DFT results

With GGA-PBEsol, we obtain for Ga2O3 [Ia-3] an average volume per atom of 10 Å³/atom. Experimentally, Ga2O3 (C2/m) has a volume of 10.44 Å³/atom (273 K, diffraction). With HSEsol, we obtain for RuRhZnSn [F-43m] an average volume per atom of 14 Å³/atom.